Q: What does LDA give for SnGeBi2Se5 in #160?
A: The average volume per atom is 26.9 Å^3/atom.

Q: What does GFN1-xTB (tight binding) give for NiSi2 in #225 (external pressure of 12 GPa)?
A: The average volume per atom is 13.6 Å^3/atom.
Experiment gives NiSi2 (Fm-3m) at ambient pressure a volume of 13.17 Å³/atom (diffraction).

Q: What does PET-OMat-S (machine-learned potential) give for BiCu2S3 in #14?
A: The average volume per atom is 22.1 Å^3/atom.

Q: What does MACE-MPA-0 (machine-learned potential) give for Ga2Co3Mn3 in #166 (-1.2% (0001) biaxial strain)?
A: The average volume per atom is 12.2 Å^3/atom.

Q: What does MACE-MPA-0 (machine-learned potential) give for ordered Sn0.5Si0.5S2 in #216?
A: The average volume per atom is 51.3 Å^3/atom.

Q: What does PBEsol give for WTa2CN2 in #38?
A: The average volume per atom is 10.6 Å^3/atom.

Q: What does EAM (force field) give for tetrataenite (FeNi) (ε_[100] = +1.5%, uniaxial)?
A: The average volume per atom is 10.4 Å^3/atom.
In the lab, unstrained FeNi (P4/mmm) shows a volume of 11.49 Å³/atom (diffraction).

Q: What does rSCAN give for α-NiS in P63/mmc (+1% biaxial strain in the (0001) plane)?
A: The average volume per atom is 13.2 Å^3/atom.
Experimentally, unstrained NiS (P63/mmc) has a volume of 13.71 Å³/atom (300 K, diffraction).

Task: estimate the PET-OMAD-S (machine-learned potential) result for ordered Na0.5Li0.5SbSe2 in #25 (ε_[001] = +1%, uniaxial).
Answer: average volume per atom 24.1 Å^3/atom

Task: estimate the PBEsol result for ZrHf2C3 in #71.
Answer: average volume per atom 12.4 Å^3/atom

Task: estimate the PBE result for RuH3 in R-3c.
Answer: average volume per atom 6.5 Å^3/atom

Q: What does PBEsol give for ordered CsTlBr1.5Cl1.5 in #42 (ε_[010] = -0.8%, uniaxial)?
A: The average volume per atom is 35.8 Å^3/atom.

Q: What does PET-OMAD-S (machine-learned potential) give for baddeleyite-type HfO2 (-0.5% (010) biaxial strain)?
A: The average volume per atom is 11.3 Å^3/atom.
Experimentally, unstrained HfO2 (P21/c) has a volume of 11.53 Å³/atom (diffraction).

Task: estimate the PET-OMat-S (machine-learned potential) result for MoNb3Ta2C6 in #156 (-1% (11-20) biaxial strain).
Answer: average volume per atom 11.1 Å^3/atom

Task: estimate the r2SCAN result for PdNiSi2 in #4 (+3% (100) biaxial strain).
Answer: average volume per atom 13.0 Å^3/atom

Task: estimate the r2SCAN result for ZrSiC2 in P63mc.
Answer: average volume per atom 13.4 Å^3/atom

Q: What does SCAN give for Al6TaTi in #65?
A: The average volume per atom is 15.5 Å^3/atom.

Q: What does LDA give for PtCo3Ge2Si2 in Pm (at 12 GPa)?
A: The average volume per atom is 12.1 Å^3/atom.

Task: estimate the PET-OMat-S (machine-learned potential) result for ordered Cs0.75Rb0.25Cl in #65 (ε_[010] = -1%, uniaxial).
Answer: average volume per atom 35.8 Å^3/atom

Task: estimate the PBE result for fluorite MgF2 in #225.
Answer: average volume per atom 10.4 Å^3/atom
In the lab, MgF2 (P42/mnm) shows a volume of 10.88 Å³/atom (diffraction).

Task: estimate the PET-MAD-S 1.6 (machine-learned potential) result for stannite-type SnCdCu2Se4.
Answer: average volume per atom 24.6 Å^3/atom
As measured, it has a volume of 24.26 Å³/atom (diffraction).

Task: estimate the TPSS result for L12 MnZn3 in Pm-3m (remark: not the ground state).
Answer: average volume per atom 13.2 Å^3/atom
As measured, MnZn3 (Pm-3m) has a volume of 14.38 Å³/atom (diffraction).

Task: estimate the PBE result for TiNbN2 in P4/mmm (-1.5% biaxial strain in the (001) plane).
Answer: average volume per atom 10.0 Å^3/atom

Q: What does PBEsol give for SnZnCu2Se4 in #121 (+0.8% (001) biaxial strain)?
A: The average volume per atom is 22.9 Å^3/atom.
As measured, unstrained SnZnCu2Se4 (I-42m) has a volume of 22.93 Å³/atom (diffraction).